Computed values

## Li [Im-3m]
MACE-MPA-0 (machine-learned potential) results
polycrystalline shear modulus in the Voigt-Reuss-Hill approximation: 8.56 GPa
Young's modulus (Voigt–Reuss–Hill average): 22.01 GPa
elastic stiffness constant C11: 21.86 GPa
elastic stiffness constant C12: 14.66 GPa
elastic stiffness constant C44: 15.10 GPa
Voigt-Reuss-Hill Poisson ratio ν_VRH: 0.285
experiment: shear modulus = 4.24 GPa, Young's modulus = 10.7 GPa (298 K, Hill average of elastic constants measured by nanoindentation), C11 = 13.4 GPa (single crystal, 298 K), C12 = 11.44 GPa (bcc, single crystal, 298 K), C44 = 8.8 GPa (300 K), Poisson's ratio = 0.36 (bcc, 298 K)

## In5P2As3 [I-4m2], +0.8% biaxial strain in the (110) plane
GFN1-xTB (tight binding) results
mean atomic volume: 27.6 A^3/atom

## C12H10Cl2ZnN2O4 [P-1], -3% [100] uniaxial strain
DD-PBE0 results
computed energy gap: 4.98 eV

## PdFeCl4 [I-4], spins up-down-up-down
PBEsol results
computed energy gap: 0.00 eV

## potassium sodium chloride KNa4Cl5 [Immm]
r2SCAN results
incompressibility: 25 GPa

## SnZnCuAgSe4 [C2], C2 ordered phase
PET-OMat-S (machine-learned potential) results
incompressibility: 50 GPa

## magnesium niobium oxide Mg3Nb2O8 [C2/m], -3% strain along [100], no Poisson relaxation
HSE06 results
computed minimum vertical band gap: 6.062 eV
median ħω of optical transitions: 10.10 eV

## Ca-Mg-La-Ni compound CaMg3La2Ni4 [C222]
r2SCAN results
mean atomic volume: 20.7 A^3/atom

## Bi3S4 [R-3m], -0.8% biaxial strain in the (0001) plane
r2SCAN+D3(BJ) results
mean atomic volume: 26.0 A^3/atom

## Mn-Fe-Pd-Ni compound MnFe4PdNi2 [Pmmm]
OFR2 results
computed energy gap: 0.00 eV

## TiS [P-6m2], +0.8% biaxial strain in the (11-20) plane
LDA results
computed energy gap: 0.00 eV

## Ba-Sr-Y compound BaSr4Y4 [I4/mmm], keeping the BaSr4Ca4 lattice
PBEsol results
average nearest-neighbor distance: 3.951 angstrom
mean bond length between the Y site and its 12 nearest neighbours: 4.039 angstrom

## Nb-Co-Ga compound NbCo4Ga3 [I4/mmm]
WC results
near-Fermi-level density of states (DOS, window half-width ≈ 0.2 eV): 0.396 states/eV per atom
spin polarization around the Fermi energy: 45.72 %
highest spin magnetic moment among all atomic sites: 0.595 Bohr magnetons

## portlandite CaH2O2
r2SCAN+rVV10 results
polycrystalline shear modulus in the Voigt-Reuss-Hill approximation: 25.20 GPa
Young's modulus (Voigt–Reuss–Hill average): 63.32 GPa
elastic stiffness constant C11: 113.2 GPa
elastic stiffness constant C12: 37.13 GPa
elastic stiffness constant C13: 16.29 GPa
experiment: shear modulus = 20.9 GPa (single crystal, Brillouin scattering), Young's modulus = 51.4 GPa (single crystal, Brillouin scattering), C11 = 102 GPa (portlandite, single crystal, Brillouin spectroscopy), C12 = 30.2 GPa (single crystal, Brillouin scattering), C13 = 8.4 GPa (single crystal, Brillouin scattering)

## Ba-Ag-Ga compound BaAg2Ga3 [P6/mmm]
SevenNet-l3i5 (machine-learned potential) results
E_form: -0.29 eV atom⁻¹

## Fe-Co compound Fe7Co [R-3m]
SevenNet-0 (machine-learned potential) results
E_form: -0.03 eV atom⁻¹

## SnHgSTe [P2/m]
PBEsol results
E_form: -0.19 eV atom⁻¹

## aluminum tantalum carbide Al2TaC2 [C2/c]
BEEF-vdW results
near-Fermi-level density of states (DOS, window half-width ≈ 0.2 eV): 0.258 states/eV per atom

## manganese boride MnB4 [Immm], ε_biax = +1% in the (001) plane
r2SCAN results
magnetization M: 0.13 μ_B/atom

## barium tin telluride Ba3SnTe4 [Pmm2]
r2SCAN results
computed energy gap: 1.26 eV

## gallium aluminum nitride GaAl4N5 [I4/m], -3% [100] uniaxial strain
r2SCAN results
CBM effective mass: 0.42 m₀

## Ga4N3F3 [Cm]
HSE06@PBE results
computed minimum vertical band gap: 1.969 eV

## Si4Ge3Sn [Pmm2], ε_biax = +4.5% in the (010) plane
r2SCAN results
mean atomic volume: 24.4 A^3/atom

## Nb-Rh compound NbRh [Cmmm]
PBEsol results
E_form: -0.40 eV atom⁻¹